First-principles data

LaY$_{2}$O$_{4}$I in P4/mmm by PBEsol (remark: doubtful) -> hole effective mass (harmonic mean over directions) 1.466 m0
Pb$_{2}$HfTiO$_{6}$ in Cm by r²SCAN -> hole effective mass (harmonic mean over directions) 1.221 m0, G$_{VRH}$ 52.99 GPa, modulus of elasticity (Hill average) 138.6 GPa, ω$_{max}$(Γ) of the simulation cell 797.2 cm⁻¹, formation energy referenced to the Ima2 phases of PbHfO$_{3}$ and PbTiO$_{3}$ 3.139 meV atom⁻¹, isotropic Poisson ratio (VRH) 0.308
full-Heusler Co$_{2}$FeAl, uniaxial [001] strain of -2.4% by PBEsol -> lowest q = 0 optical phonon frequency ν$_{opt}$ (minus sign if imaginary) 249.1 cm⁻¹
HgCd$_{3}$S$_{2}$Se$_{2}$ in R3m by WC -> density of states N(E) averaged over approximately E$_{F}$ ± 0.2 eV 0.291 states/eV per atom
Sr$_{2}$PtAgN in P4/mmm by HSE06 -> computed electronic band gap 0.00 eV
hexagonal GaP by PBEsol (remark: doubtful: two programs disagree under PBEsol) -> c-axis lattice thermal conductivity at 300 K 103.8 W/(m·K); vs experiment: GaP (F-43m): thermal conductivity = 100 W/(m K) (300 K)
AuBiOTe in Cmme by HSE06 -> computed minimum direct band gap 0.622 eV
AcLaTl$_{2}$Se$_{2}$S$_{2}$ in P2/m by LAK -> hole effective mass (harmonic mean over directions) 0.403 m0
CuIn2AsTe2 in I-4m2 by PBEsol -> elastic stiffness constant C$_{44}$ 30.24 GPa, isotropic Poisson ratio (VRH) 0.314, polycrystalline longitudinal sound velocity 3.724 km s⁻¹, polycrystalline shear wave velocity 1.940 km s⁻¹, Debye temperature from elastic constants 210.1 K
SnHf$_{2}$SiO$_{8}$ in Cmmm, same cell size and shape as SnGe$_{2}$SiO$_{8}$ by r²SCAN -> average nearest-neighbor distance 1.817 Å, average distance from the Hf site to its 6 nearest neighbors 1.975 Å
MgAcGeBr in R-3m by HSE06+D3(BJ) -> computed electronic band gap 1.35 eV
MgCdZnMoO6 in R3 by SevenNet-l3i5 (machine-learned potential) -> atomic volume 11.8 A^3/atom
Na$_{2}$LaScSeS$_{3}$ in Pm, (010) in-plane biaxial strain of -1% by HSE06 -> atomic volume 23.3 A^3/atom
Ca$_{2}$SnO$_{4}$ in Pbam by r²SCAN+D3(BJ) -> atomic volume 12.9 A^3/atom; vs experiment: volume = 13.02 Å³/atom (diffraction)
In$_{4}$AsP$_{3}$ in Cm by r²SCAN -> electron effective mass 0.06 m0
NaSnP in P6$_{3}$mc by PET-MAD-S 1.6+D3(BJ) (machine-learned potential) -> ΔH$_{f}$ -0.42 eV atom⁻¹
HgGa$_{4}$Sb$_{4}$Te in R3m, +2% [11-20] uniaxial strain, lateral dimensions fixed by PBEsol (remark: without LO-TO splitting) -> top zone-centre optical mode 211 cm⁻¹
BaIr$_{2}$Cu in R3m, -3.6% (0001) biaxial strain, out-of-plane dimension fixed by r²SCAN (remark: without LO-TO splitting) -> top zone-centre optical mode 245 cm⁻¹
CaF2 in P42/mnm by PET-MAD-S 1.6 (machine-learned potential) -> ΔH$_{f}$ -4.18 eV atom⁻¹; vs experiment: CaF2 (fluorite, Fm-3m): formation enthalpy = -4.2134 eV/atom (298 K)
Zr4PtAg in P4/mmm by SOGGA -> density of states N(E) averaged over approximately E$_{F}$ ± 0.4 eV 0.636 states/eV per atom
SnSi$_{3}$ in P-6m2, uniaxial [0001] strain of -0.5% by r²SCAN -> density of states N(E) averaged over approximately E$_{F}$ ± 0.2 eV 0.094 states/eV per atom, strain energy E$_{s}$ 0.341 meV atom⁻¹, axial stress under uniaxial loading (tensile positive) -0.890 GPa
ScTi5 in P-62m by PET-MAD-S 1.6 (machine-learned potential) -> ΔH$_{f}$ 0.04 eV atom⁻¹
Zn$_{2}$CdHgS$_{3}$Se in Amm2, (100) in-plane biaxial strain of +2.25% by LDA -> strain energy E$_{s}$ 7.819 meV atom⁻¹, average in-plane stress (σ$_{xx}$ + σ$_{yy}$)/2 (tensile > 0) 2.512 GPa
Al5P2As2Bi in R3m, -1.5% biaxial strain in the (0001) plane by PET-OMAD-S (machine-learned potential) -> lowest q = 0 optical phonon frequency ν$_{opt}$ (minus sign if imaginary) 34.98 cm⁻¹